[r2SCAN] monoclinic BaSr2NiO4 [C2/c, monoclinic], at 5 GPa (remark: without LO-TO splitting): top zone-centre optical mode = 658 1/cm
[HSE06] hexagonal Au2B [P6_3/mmc, hexagonal] (remark: without LO-TO splitting): top zone-centre optical mode = 402 1/cm
[PBEsol] orthorhombic Ta2VB4 [Immm, orthorhombic]: E_f = -0.8 eV atom⁻¹
[LDA] Hg2Zn2Se3Te [Cm], -1.2% biaxial strain in the (001) plane: computed band-gap energy = 0.0 eV
[MACE-MPA-0 (machine-learned potential)] HfAu3 [I4/mmm]: E_f = -0.4 eV atom⁻¹
[r2SCAN] Ta3NbGa2B2 [Cm]: density = 11.07 g/cm3, average nearest-neighbor distance = 2.373 Å, a-axis lattice constant = 13.87 Å, cell length b = 3.167 Å, lattice parameter c = 5.489 Å, angle β between the conventional lattice vectors a and c = 97.59 deg
[r2SCAN] tetragonal Be2Zn3S4Se [I-4m2, tetragonal] (remark: without LO-TO splitting): top zone-centre optical mode = 593 1/cm
[GFN1-xTB (tight binding)] orthorhombic ordered AlP0.6As0.4 [Imm2, orthorhombic]: elastic-constant Debye temperature TD = 411.1 K
[SevenNet-0 (machine-learned potential)] Cd2Au3Si [R-3m], on the lattice of Cd2Ni3Si: lowest ω_opt(Γ) (< 0 if imaginary) = -118.6 1/cm
[r2SCAN] rhombohedral LaBiAl2O6 [R3, rhombohedral], biaxially strained by +3% in the (0001) plane, cell otherwise fixed: computed direct band gap = 3.894 eV
[PBEsol] cubic Be5Zn [F-43m, cubic]: electrical resistivity at 300 K = 12 μΩ cm
[PBEsol] monoclinic Zr2TaCN [C2, monoclinic]: E_f = -1.1 eV atom⁻¹
[LDA] rock salt indium phosphide [Fm-3m, cubic] (remark: without LO-TO splitting): top zone-centre optical mode = 178 1/cm; vs experiment: InP (zinc blende, F-43m): highest zone-centre phonon 305 cm⁻¹ (single crystal, 300 K, Raman scattering)
[HSE06] monoclinic Zr6Al2GaC3 [C2/m, monoclinic], (001) biaxial strain, ε = -3%: computed band-gap energy = 0.0 eV
[PBEsol] Ba4O3F [Pm-3m]: E_f = -2.6 eV atom⁻¹
[PET-OMat-S (machine-learned potential)] tetragonal HfLu2Au [P4/mmm, tetragonal]: E_f = -0.4 eV atom⁻¹
[r2SCAN] tetragonal CdSnO2 [I-42d, tetragonal]: computed band-gap energy = 0.0 eV
[PBEsol] rhombohedral BeCd2ZnTe4 [R3m, rhombohedral], (0001) biaxial strain, ε = +3%: average volume per atom = 31 Å^3/atom
[PBEsol] rhombohedral BaLa2SnO6 [R3, rhombohedral], uniaxially strained by +1.5% along [0001]: average volume per atom = 17 Å^3/atom
[PBEsol] rhombohedral Cd7S5Se2 [R3m, rhombohedral] (remark: without LO-TO splitting): top zone-centre optical mode = 292 1/cm
[LDA] trigonal Sn3PtS6Se2 [P3m1, trigonal], uniaxially strained by +1.2% along [11-20]: computed band-gap energy = 0.0 eV
[r2SCAN] rhombohedral Ca2BiSbO6 [R3, rhombohedral]: E_f = -2.2 eV atom⁻¹
[PBEsol] trigonal Zn5HgS2Te4 [P3m1, trigonal]: computed band-gap energy = 0.0 eV
[mBEEF] tetragonal titanium orthosilicate [I-4m2, tetragonal], lattice parameters set to TiGeO4 values: computed band-gap energy = 2.5 eV
[revTPSS] orthorhombic KSnH [Ama2, orthorhombic]: electron effective mass = 0.47 m_e
[WC] Ta3InB [Pm-3m], on the lattice of Zr3InB: electronic DOS in a window of about ±0.2 eV centered on the Fermi energy = 1.324 states/eV per atom
[PET-OMAD-S (machine-learned potential)] tetragonal BaLaIr2Ge2 [P4mm, tetragonal]: average volume per atom = 24 Å^3/atom
[PBEsol] monoclinic KMgCuSe2 [P2/c, monoclinic] (remark: without LO-TO splitting): top zone-centre optical mode = 331 1/cm
[BEEF-vdW] full-Heusler HfPd2Sn: E_f = -0.7 eV atom⁻¹
[revTPSS] cubic TaFeNiAl [F-43m, cubic]: electronic DOS in a window of about ±0.2 eV centered on the Fermi energy = 0.530 states/eV per atom, average electron speed at the Fermi level = 2.276 10⁵ m/s, spin polarisation of the electronic states near the Fermi level = 12.96 %, maximum local spin moment = 1.187 Bohr magnetons
[r2SCAN] ZnSnAs2 [R3m]: lowest ω_opt(Γ) (< 0 if imaginary) = 49.33 1/cm, κl,avg (300 K) = 14.33 W/m-K, phonon thermal conductivity κph in the plane normal to c at 300 K = 16.94 W/m-K, κph ∥ c at 300 K = 9.099 W/m-K, directionally averaged lattice thermal conductivity at 300 K without isotope scattering = 14.75 W/m-K; vs experiment: ZnSnAs2 (chalcopyrite, I-42d): thermal conductivity 15 W/(m K) (300 K)
[LDA] orthorhombic iron tetrafluoride [Cmmm, orthorhombic], uniaxially strained by +1.5% along [100] (remark: not the ground state): maximum local spin moment = 3.085 Bohr magnetons